Simulation summary

Formula; Symmetry; Case; Method; Volume [Å³/atom]; measured
C₄H₁₂I₄N₂; P1̄; external pressure of 9 GPa; r2SCAN+D3(BJ); 11; C4H12I4N2 (P-1) at ambient pressure: volume = 14.31 Å³/atom (85 K, diffraction)
RbCoSe2; C2/c; -; SevenNet-0 (machine-learned potential); 30; -
GaPO4; P6222; -; r2SCAN meta-GGA; 15; GaPO4 (P3121): volume = 12.60 Å³/atom (173 K, diffraction)
Sc₄PdNi₃ intermetallic; R3̄m; -; SG4; 16; -
silver scandium fluoride AgScF₄; P4/mmm; -; DFT-LDA; 12; -
CO₂-III; Cmce; under uniaxial strain of -1.2% in the [100] direction; PBEsol+D3; 13; unstrained CO2 (Pa-3): volume = 14.82 Å³/atom (150 K, diffraction)
ZrNbMn₄ intermetallic; F4̄3m; parallel magnetic moments; GGA-PBEsol; 13; -
magnesium beryllium zinc telluride Mg₂BeZn₂Te₅; I4̄m2; under uniaxial strain of -1.6% in the [110] direction; HSE06 hybrid DFT; 29; -
ytterbium iron germanide YbFe₂Ge₂; I4/mmm; ferromagnetic order; r2SCAN meta-GGA; 17; -
Ti8Ir; I4/mmm; -; GFN1-xTB (tight binding); 17; -
Cu₂SnSeTe₂; Cmc2₁; -; GGA-PBEsol; 26; -
Sr2CaCoS6; P21/c; -; r2SCAN meta-GGA; 22; -
Eu2Pt; Fm-3m; -; GGA-PBEsol; 28; -
zirconium iridium bismuth antimonide Zr₆IrBiSb; P6̄2m; -; GGA-PBEsol; 22; -
tantalum vanadium boride TaV₃B₄; P1̄; -; SevenNet-l3i5 (machine-learned potential); 10; -
InNbO4; P2/c; +1.5% uniaxial strain along [010]; PET-OMat-S (machine-learned potential); 13; unstrained InNbO4 (P2/c): volume = 11.96 Å³/atom (diffraction)
zirconium titanium sulfide Zr₃TiS₈; R3̄m; external pressure of 1 GPa; rev-vdW-DF2; 22; -
WOBr₂I₂; P1; -; rev-vdW-DF2; 29; -
molybdenum boride MoB₄; Immm; -; optB88-vdW; 9; -
CdIn₈ intermetallic; I4/mmm; -; GGA-PBEsol; 25; -
Fe7InCN; P42/mmc; -; GGA-PBEsol; 11; -
Cd₂Al₂SiGeO₈F₂; C2; -; HSE06 hybrid DFT; 11; -
hexagonal Pd₂Ge; P6̄2m; -; HSE06 hybrid DFT; 15; -
sodium zinc tin selenide Na₂ZnSnSe₄; I4̄2m; -; MACE-MPA-0 (machine-learned potential); 25; -